DFT results

Formula & Space group & measured & Functional & Result \\
\hline
YRuSbO & P4/nmm & - & r²SCAN & theoretical E_gap 0.0 eV \\
LiCuAl2 & Cmmm & - & r²SCAN & volume 15 Å³/atom \\
ZrZnInAl & Pmmm & - & r²SCAN & E_f -0.4 eV atom⁻¹ \\
TaFeSb & Pnma & - & r²SCAN & E_f 0.2 eV atom⁻¹ \\
Zr2ReTc3 & P63/mmc & - & anisotropic Eliashberg theory in r2SCAN & anisotropic Eliashberg Tc (r2SCAN) 11.6 K \\
Heusler Cu2TiIn & Fm-3m & volume = 15.05 Å³/atom (diffraction) & r²SCAN & volume 15 Å³/atom \\
KAuSe & Cmcm & - & r²SCAN & high-frequency dielectric constant ε∞ 4.63; frequency of the softest optical mode at the Brillouin-zone center 20 cm^-1; highest Γ-point phonon frequency including LO–TO splitting 240 cm^-1 \\
ζ-vanadium(V) oxide & - & V2O5 (Pmmn): static permittivity = 13.84 & r²SCAN & static k value 21 \\
LiTlHPO3 & P31c & - & r2SCAN+rVV10 & E_f -1.8 eV atom⁻¹ \\
lutetium oxychloride & P4/nmm & - & HSE06 & volume 19 Å³/atom \\
lead(II) sulfide & Cmcm & PbS (Fm-3m): volume = 25.91 Å³/atom (150 K, diffraction) & r²SCAN & volume 27 Å³/atom \\
SrGa2Te4 & I-4 & - & HSE06 & magnetization M 0.0 Bohr magnetons per atom \\